{"formula": "thortveitite-type Lu2Si2O7(110) surface", "case": "thickness t = 10.7 Å", "xc": "BLYP", "IP [eV]": 6.24}
{"formula": "GeSi5C5Sn", "sg": "R3", "case": "B substitutional on Si (site 2 of 3), sublattice concentration 1/10", "xc": "r2SCAN", "cell parameter a [Å]": 5.645, "length of lattice vector c [Å]": 16.02, "average bond length at the dopant site (3 nearest neighbors) [Å]": 1.697, "change in cell volume per atom [%]": -2.934}
{"formula": "Be3MgO4", "sg": "P3m1", "xc": "LDA", "mean high-frequency relative permittivity": 3.136}
{"formula": "W2SSeTe2", "sg": "P3m1", "case": "P substitutional on S, sublattice concentration 1/4", "xc": "r2SCAN+rVV10", "cell parameter a [Å]": 3.400, "length of lattice vector c [Å]": 13.45, "average bond length at the dopant site (3 nearest neighbors) [Å]": 2.418, "change in cell volume per atom [%]": 0.043}
{"formula": "PtSrSi", "sg": "P213", "xc": "PET-MAD-S 1.6 (machine-learned potential)", "volume [A^3/atom]": 23.0}
{"formula": "MoO3-II", "sg": "P21/m", "case": "2D slab, 2-layer-thick film", "xc": "PBEsol", "m_h* (harmonic average over directions) [m0]": 1.177}
{"formula": "Cd3MgTe4(11-20) surface", "sg": "R3m", "case": "thickness t = 6.9 Å", "xc": "PBEsol", "⟨d_NN⟩ [Å]": 2.759, "vertical distance between the film's topmost and bottommost nuclei [Å]": 4.978, "smallest interatomic separation [Å]": 2.732}
{"formula": "CuLiClBr(11-20) surface", "sg": "P3m1", "case": "thickness t = 3.9 Å", "xc": "r2SCAN+D3(BJ)", "remark": "doubtful: it includes the strain energy of another functional's geometry", "E_surf [J m⁻²]": 0.25}
{"formula": "ZrSe3", "sg": "P21/m", "case": "2D slab, 1-layer", "xc": "PBE+D3(BJ)", "calculated E_g^dir [eV]": 0.522}
{"formula": "AsPTe3", "sg": "C2/m", "case": "sheet, 1 layer", "xc": "PBE+D3(BJ)", "EA [eV]": 3.97}
{"formula": "2H delafossite CuGaO2(10-10) surface", "case": "thickness t = 5.2 Å", "xc": "PBE+U", "remark": "doubtful: it includes the strain energy of another functional's geometry", "E_surf [J m⁻²]": 0.69}
{"formula": "24H-CdI2", "sg": "P3m1", "xc": "r2SCAN+D3(BJ)", "volume [A^3/atom]": 36.1, "experiment": "volume 35.45 Å³/atom (diffraction)"}